Simulation summary

SCAN+rVV10 predicts that hexagonal La2Pt8NiPd (P63/mmc, #194) has a calculated band gap of 0.00 eV.
PBEsol gives Ge4SSe3 (P4/mmm) a calculated band gap of 0.00 eV. Experimentally, GeS0.25Se0.75 (alloy, Pnma) has a band gap of 1.27 eV (nanostructure, diffuse reflectance).
PBEsol+SOC predicts that tetragonal IrCuO4 (I41md, #109) has a calculated band gap of 0.00 eV.
HSE06 gives Ca2BiInS5 (Cmc21) a calculated band gap of 2.42 eV.
vdW-DF2 predicts that AuNiS2 (C2/c) has a calculated band gap of 0.00 eV.
optB88-vdW predicts that hexagonal TiCo6Ge6 (P6/mmm, #191) (-2.25% uniaxial strain along [0001]) has a calculated band gap of 0.00 eV.
r2SCAN+D3(BJ)-ATM predicts that C18H8N4O2 (C2/m) (+2% uniaxial strain along [100]) has a calculated band gap of 1.71 eV.
r2SCAN gives rhombohedral InSb (R-3m, #166) a calculated band gap of 0.00 eV. Measurements on InSb (zincblende, F-43m) find a band gap of 0.17 eV (300 K).
GW (G0W0 from r2SCAN) predicts that orthorhombic C5H3Br2N (Fmm2, #42) has a calculated band gap of 5.95 eV.
evGW@r2SCAN predicts that Ta2O5 (C2/m) (+2.4% uniaxial strain along [001]) has a calculated band gap of 6.04 eV. Experiment gives Ta2O5 (phase not stated) a band gap of 4.0 eV (n-type).
SG4 gives orthorhombic BaSrAl4S8 (C222, #21) (+1% biaxial strain in the (100) plane) a calculated band gap of 3.85 eV.
OFR2 predicts that trigonal Pb3Hg3S2Se4 (P-3m1, #164) (on the lattice of Pb3Sn3S2Se4) has a calculated band gap of 0.00 eV.
MS2 gives hexagonal HfN (P-62m, #189) (-1.5% biaxial strain in the (0001) plane) a calculated band gap of 0.00 eV. Measurements on unstrained HfN (Fm-3m) find a band gap of 0 eV (a metal, no gap).
r2SCANh gives In7Te10 (R32) (-0.75% biaxial strain in the (0001) plane) a calculated band gap of 1.89 eV.
HSE06 predicts that CsRbHgTe (P-43m) has a calculated band gap of 2.55 eV.
PBEsol predicts that monoclinic Pb7S5Se2 (C2/m, #12) has a calculated band gap of 0.18 eV.
HSE06 predicts that monoclinic MoTlOCl4 (C2, #5) has a calculated band gap of 1.71 eV.
r2SCAN+D3(BJ) predicts that hexagonal MgGa2SiO6 (P-6m2, #187) has a calculated band gap of 1.42 eV.
HSE06 predicts that UPt2In (I4/mmm) has a calculated band gap of 0.00 eV.
TM predicts that monoclinic Cu2Ag (C2/m, #12) has a calculated band gap of 0.00 eV.
HSE06 gives monoclinic Ta4CoAl3 (Cm, #8) a calculated band gap of 0.00 eV.
AM05 gives cubic perovskite CsPbCl3 (+1% biaxial strain in the (001) plane) a calculated band gap of 2.02 eV.
r2SCAN gives WNb (Cmm2) a calculated band gap of 0.00 eV.
EV93 gives Pb2HgS3 (I4/mmm) a calculated band gap of 0.00 eV.
HSE06 predicts that tetragonal LaLuSb2 (P4/mmm, #123) has a calculated band gap of 0.00 eV.
LDA gives triclinic C6H4FNO2 (P1, #1) (at 2 GPa) a calculated band gap of 2.66 eV.
LDA gives CH4N2S (Pmc21) (at 4 GPa) a calculated band gap of 2.91 eV.
r2SCANh predicts that monoclinic SnIBr2 (C2/m, #12) (-2% biaxial strain in the (001) plane) has a calculated band gap of 2.90 eV.
PBEsol predicts that Ag2PdSe2 (Cmc21) has a calculated band gap of 0.00 eV.
rMS-RPBEl gives orthorhombic Zr2Si (Pnma, #62) a calculated band gap of 0.00 eV. Experiment gives Zr2Si (tetragonal, I4/mcm) a band gap of 0 eV (metallic, no gap).
r2SCAN gives orthorhombic ZrCo5NiGe6 (Cmm2, #35) (+1% biaxial strain in the (010) plane) a calculated band gap of 0.00 eV.
HSE06 predicts that tetragonal Cu5Al4 (I4/mmm, #139) (-3% uniaxial strain along [100]) has a calculated band gap of 0.00 eV.